DFT results

compound & symmetry & case & lab value & functional & result \\
\hline
AgNCO & R-3 & at 4 GPa & - & hybrid DFT (HSE06) & theoretical Eg (direct) 4.366 eV \\
ordered AlP0.25As0.75 & No. 160 & - & - & DFT (r2SCAN) & theoretical Eg (direct) 2.613 eV \\
TlAgS & No. 62 & - & - & B1WC & theoretical Eg (direct) 1.157 eV \\
In2S3 & R-3c & - & In2S3 (β, I41/amd): smallest direct gap = 2.03 eV (300 K, optical) & WC & theoretical Eg (direct) 0.440 eV \\
Zn4SeS3Br4 & No. 1 & - & - & DFT-PBEsol & theoretical Eg (direct) 2.109 eV \\
AlGa2InP4 & No. 111 & - & - & DFT (r2SCAN) & theoretical Eg (direct) 1.784 eV \\
ditantalum pentoxide & No. 12 & (100) in-plane biaxial strain of -2% & unstrained Ta2O5 (Amm2): band gap = 4.0 eV (powder, diffuse reflectance) & hybrid DFT (HSE06) & theoretical Eg (direct) 4.388 eV \\
BiAlSe & No. 11 & ε_[010] = +1.2%, uniaxial & - & v2-sregTM & theoretical Eg (direct) 0.876 eV \\
silicon monophosphide & No. 160 & - & SiP (Cmc21): band gap = 1.71 eV & GW (G₀W₀@r²SCAN) & theoretical Eg (direct) 2.806 eV \\
SnSSe & P63mc & - & - & DD-RSH-CAM & theoretical Eg (direct) 2.009 eV \\
AlCdAgS3 & No. 8 & - & - & hybrid DFT (HSE06) & theoretical Eg (direct) 2.063 eV \\
Zr3S3SeTe2 & No. 8 & (001) in-plane biaxial strain of -3% & - & HSE06+D3(BJ) & theoretical Eg (direct) 0.588 eV \\
perovskite potassium trifluoromagnesate & No. 221 & - & - & DFT (r2SCAN) & theoretical Eg (direct) 8.660 eV \\
Cu2CaGeTe4 & I-42m & -1.6% biaxial strain in the (100) plane & - & DFT (LDA) & theoretical Eg (direct) 0.704 eV \\
KCu3Se2 & P-3m1 & - & - & hybrid DFT (HSE06) & theoretical Eg (direct) 2.722 eV \\
magnesium telluride & No. 216 & ε_[110] = +1.2%, uniaxial & unstrained MgTe (zincblende, F-43m): band gap = 3.4 eV (direct, low temperature) & LC-ωPBE & theoretical Eg (direct) 7.809 eV \\
Au2N2C2SO & Pm & - & - & DFT (LDA) & theoretical Eg (direct) 2.030 eV \\
CdSiN2 & No. 122 & biaxially strained by +2.4% in the (001) plane, cell otherwise fixed & - & hybrid DFT (HSE06) & theoretical Eg (direct) 3.311 eV; strain-induced change in total energy 17.48 meV/atom; mean in-plane stress σ∥ (positive = tensile) 9.445 GPa \\
PbRb2O3 & No. 36 & at the lattice parameters of Cs2PbO3 & - & TPSSh & theoretical Eg (direct) 2.280 eV \\
SnBi2PbO6 & No. 146 & - & - & B3PW91 & theoretical Eg (direct) 3.885 eV \\
NbCuO3 & No. 12 & (001) in-plane biaxial strain of -2% & unstrained NbCuO3 (C2/m): smallest direct gap = 2.09 eV (powder, diffuse reflectance) & DFT (r2SCAN) & theoretical Eg (direct) 1.370 eV \\
Ag2MgSiS4 & No. 121 & pressure: 4 GPa & - & RS-DDH+SOC & theoretical Eg (direct) 3.124 eV \\
ZnCd2SnO4 & No. 74 & - & - & hybrid DFT (HSE06) & theoretical Eg (direct) 1.360 eV \\
Sn2Ge2SSe3 & No. 6 & (001) in-plane biaxial strain of +1% & - & r²SCAN+rVV10 & theoretical Eg (direct) 1.248 eV \\